RbSn2Br5 (I4/mcm): theory against experiment

### Band gap
| source | value | notes |
|---|---|---|
| B3LYP, on the r2SCAN+rVV10 structure | 3.48 eV | calculated |
| QSGW with the vertex, on the r2SCAN+rVV10 structure | 4.37 eV | calculated |
| DD-r2SCANH with spin-orbit coupling | 3.65 eV | calculated |
| G0W0 from HSE06, on the r2SCAN+rVV10 structure | 4.09 eV | calculated |
| PBE0 | 3.82 eV | calculated |
| TASK | 3.38 eV | calculated |
| evGW0, on the r2SCAN+rVV10 structure | 4.11 eV | calculated |
| HSE06 | 3.14 eV | calculated |
| G0W0 from r2SCAN, plus r2SCAN's shift by spin-orbit coupling, on the r2SCAN+rVV10 structure | 3.87 eV | calculated |
| HSE06 with spin-orbit coupling, on the r2SCAN+rVV10 structure | 2.95 eV | calculated |
| PBE | 2.41 eV | calculated |
| LAK | 2.86 eV | calculated |
| revPBE+D3 | 2.38 eV | calculated |
| LDA | 2.12 eV | calculated |
| measured | 3.2 eV | optical gap, powder, optical spectroscopy |
| measured | 3.08 eV | optical gap, powder, 295 K, diffuse reflectance |

### Lattice constant a
| source | value | notes |
|---|---|---|
| vdW-DF-cx | 8.271 Å | calculated |
| B3LYP | 8.908 Å | calculated |
| LDA | 8.09 Å | calculated |
| optB86b-vdW | 8.337 Å | calculated |
| r2SCAN | 8.49 Å | calculated |
| PBEsol | 8.224 Å | calculated |
| HSE06+D3 | 8.243 Å | calculated |
| r2SCAN+rVV10 | 8.355 Å | calculated |
| HSE06 | 8.528 Å | calculated |
| PBE+D3 | 8.324 Å | calculated |
| r2SCANh | 8.48 Å | calculated |
| BLYP | 9.012 Å | calculated |
| PBE0 | 8.532 Å | calculated |
| rVV10 | 8.451 Å | calculated |
| measured | 8.433 Å | tetragonal, (NH4)Pb2Br5 type, 295 K, neutron powder diffraction |

### Lattice constant c
| source | value | notes |
|---|---|---|
| PBE+D3 | 14.71 Å | calculated |
| PBEsol | 14.82 Å | calculated |
| HSE06+D3 | 14.49 Å | calculated |
| revPBE+D3 | 14.72 Å | calculated |
| PBE | 15.48 Å | calculated |
| PBE0 | 15.31 Å | calculated |
| r2SCAN | 15.02 Å | calculated |
| MS2 | 15.08 Å | calculated |
| r2SCAN+rVV10 | 14.6 Å | calculated |
| RPBE | 16.2 Å | calculated |
| revPBE | 16.18 Å | calculated |
| HSE06 | 15.36 Å | calculated |
| LDA | 14.17 Å | calculated |
| optB88-vdW | 14.53 Å | calculated |
| measured | 14.735 Å | tetragonal, (NH4)Pb2Br5 type, 295 K, neutron powder diffraction |